Within MACE-MPA-0 (machine-learned potential), LuPtSi (I4<sub>1</sub>md) is found to have a compression modulus of 117 GPa.
CaSe<sub>2</sub> (Pna2<sub>1</sub>) was studied in HSE06, where its cell volume per atom equals 26.5 A^3/atom.
perovskite CdTiO<sub>3</sub> (Pnma) (+1.6% uniaxial strain along [001]) was studied in M08-SO, where its calculated VBM–CBM gap equals 6.89 eV. Experiment gives unstrained CdTiO3 (Pnma) a band gap of 2.8 eV (powder, diffuse reflectance).
ZrTaSiGe (Pmmm) was studied in r2SCAN, where its density of states within about 0.2 eV of the Fermi energy equals 0.468 states/eV per atom and its mean magnitude of the group velocity on the Fermi surface equals 6.253 10⁵ m/s.
Within PET-OMat-S (machine-learned potential), Cd2Si2PAs3 (Cm) (P1 order with 50% unlike pairs) is found to have a formation enthalpy of -0.05 eV atom⁻¹.
Within MACE-MPA-0 (machine-learned potential), Mn<sub>5</sub>Rh (Cmmm) is found to have a compression modulus of 123 GPa.
Within LDA, Ag<sub>3</sub>Cu<sub>3</sub>Ga<sub>2</sub> (Pmmm) (on the lattice of Pd3Cu3Ga2) is found to have a density of states within about 0.2 eV of the Fermi energy of 0.259 states/eV per atom.
Ta<sub>5</sub>C<sub>3</sub>As<sub>2</sub> (R-3m) was studied in PBEsol, where its calculated VBM–CBM gap equals 0.00 eV.
Within LDA, C2H4P4 (Cc) is found to have a calculated lowest direct bandgap of 2.428 eV.
Within MACE-MPA-0 (machine-learned potential), Cd<sub>2</sub>GeSe<sub>4</sub> (I-4) (remark: without LO-TO splitting) is found to have a highest phonon wavenumber at q = 0 (without LO–TO splitting) of 235 cm^-1.
Within PBEsol, CoPdB2 (P21/c) (+2% uniaxial strain along [010], other dimensions held) is found to have a density of states within about 0.4 eV of the Fermi energy of 0.488 states/eV per atom, a strain-induced change in total energy of 4.404 meV per atom and a σ (uniaxial, tension positive) of 7.603 GPa.
Within PBEsol, MnFe<sub>2</sub>PdPt<sub>2</sub> (P4mm) (remark: not the ground state; without LO-TO splitting) is found to have a highest phonon wavenumber at q = 0 (without LO–TO splitting) of 261 cm^-1.